First-principles data

monoclinic tantalum tin oxide (Ta₂SnO₆) [C2/m, monoclinic]; WC; calculated Eg: 2.2 eV
2H-GaP, +2.25% shear strain between [1-100] and [11-20]; DD-r2SCANH; calculated Eg (direct): 2.132 eV [lab value: GaP (P63mc): band gap 2.19 eV (nanostructure, film, 10 K, photoluminescence excitation)]